DFT results

* ZrTi2Se6 [R-3, No. 148], +4.5% biaxial strain in the (0001) plane, other dimensions held: rVV10 density of states within about 0.2 eV of the Fermi level 0.361 states/eV per atom, energy relative to the unstrained cell 34.80 meV/atom, mean in-plane stress, positive in tension 4.869 GPa
* Sr4N2BrI [R-3m, No. 166]: r2SCAN lowest optical phonon at the zone centre (negative if imaginary) 43.53 cm⁻¹, mean electronic relative permittivity 4.774, long-wavelength refractive index (mean over directions) 2.185, birefringence (extraordinary less ordinary index) -0.032
* YHBr2 [P63/mmc], -1.2% biaxial strain in the (0001) plane: r²SCAN+D3(BJ) lowest optical phonon at the zone centre (negative if imaginary) 18.20 cm⁻¹
* Sn4S2TeSe [Pm, No. 6]: PET-MAD-S 1.6 (machine-learned potential) (remark: doubtful: it includes the strain energy of another functional's geometry) energy of mixing from Sn2STe and Sn2SSe in the Pmn21 structure 5.755 meV/atom
* CsSrAs [P4/nmm, No. 129]: PET-OMAD-S (machine-learned potential) shear modulus (Hill average) 8.12 GPa, Young's modulus (Hill average) 21.30 GPa, elastic constant C11 36.57 GPa, elastic constant C12 5.34 GPa, elastic constant C13 13.27 GPa, elastic constant C33 32.39 GPa
* LaCuIn2Si [Imm2, No. 44]: HSE06 volume 22.1 Å³/atom
* SbGaF6 [R-3]: EV93 mean electronic relative permittivity 2.709, long-wavelength refractive index (mean over directions) 1.646, birefringence (extraordinary less ordinary index) 0.024
* TiZnIn2 [P4/mmm, No. 123]: PBEsol formation energy -0.16 eV/atom
* NbMoN [P4/nmm, No. 129], -1% biaxial strain in the (001) plane: BLYP density of states within about 0.2 eV of the Fermi level 0.321 states/eV per atom, energy relative to the unstrained cell 4.672 meV/atom, mean in-plane stress, positive in tension -5.814 GPa
* Ta3Pd2 [I4/mmm], +2% biaxial strain in the (001) plane: EAM (force field) lowest optical phonon at the zone centre (negative if imaginary) 87.28 cm⁻¹
* BeCdGe2As4 [I-4, No. 82], +1% uniaxial strain along [001]: PET-OMat-S (machine-learned potential) (remark: without LO-TO splitting) highest zone-center phonon frequency 463 cm-1
* CsRbV2N4 [F-43m]: vdW-DF3-opt2 bulk modulus 110 GPa
* ullmannite-type IrSbS: PBEsol theoretical smallest direct gap 1.503 eV
* β-Mg2Si, +1% uniaxial strain along [111]: HSE06 volume 21.3 Å³/atom; vs measured: unstrained Mg2Si (Fm-3m): volume = 21.34 Å³/atom (diffraction)
* NiAu2CuSn2 [Immm], +1.5% uniaxial strain along [001]: r²SCAN+SOC density of states within about 0.2 eV of the Fermi level 0.403 states/eV per atom
* Ga4CO4 [I-4, No. 82]: r2SCAN formation energy -1.48 eV/atom
* Yb2Ag3RuSi4 [C222, No. 21]: PET-OMat-S (machine-learned potential) formation energy -0.44 eV/atom
* In3Al3NP5 [P3m1, No. 156], +0.5% uniaxial strain along [1-100]: HSE06 volume 21.3 Å³/atom
* Ni2CuIn [P4/mmm, No. 123]: HSE03 theoretical band gap 0.00 eV
* ScAlN2 [R3m, No. 160], -3% biaxial strain in the (11-20) plane: r2SCAN theoretical band gap 3.32 eV
* LuCr2Si2 [I4/mmm, No. 139]: WC net magnetic moment 0.00 μB/atom
* WCo3Al2 [P4/mmm], +1.5% biaxial strain in the (001) plane: PBEsol lowest optical phonon at the zone centre (negative if imaginary) 124.6 cm⁻¹
* CsKS [R-3m, No. 166]: SCAN mean electron effective mass 0.37 m_e
* MnOs2Al3 [Cmmm, No. 65], on the lattice of MnFe2Al3: HSE06 net magnetic moment 0.00 μB/atom
* TiSi4C5 [P3m1, No. 156]: PET-OMat-S (machine-learned potential) volume 11.1 Å³/atom
* Ba2CuAuO4 [P4/mmm, No. 123], -1% biaxial strain in the (100) plane: HSE06 net magnetic moment 0.00 μB/atom
* Ga2AlAs3 [P3m1], +2.4% biaxial strain in the (0001) plane: r2SCAN lowest optical phonon at the zone centre (negative if imaginary) 40.79 cm⁻¹
* rock-salt SrO [Fm-3m]: Hartree-Fock theoretical smallest direct gap 12.96 eV; vs measured: smallest direct gap = 5.79 eV (NaCl structure, 2 K, at X)
* δ-Al3Ni2: PBEsol lowest optical phonon at the zone centre (negative if imaginary) 202.8 cm⁻¹
* ZrGa2 [Cmcm, No. 63]: MACE-MPA-0 (machine-learned potential) lowest optical phonon at the zone centre (negative if imaginary) 80.31 cm⁻¹
* antifluorite Li2O, +4.5% shear strain between [001] and [110]: HSE06 theoretical smallest direct gap 7.083 eV
* hexagonal GaS, +1.12% shear strain between [1-100] and [11-20]: HSE06+D3 lowest optical phonon at the zone centre (negative if imaginary) 22.56 cm⁻¹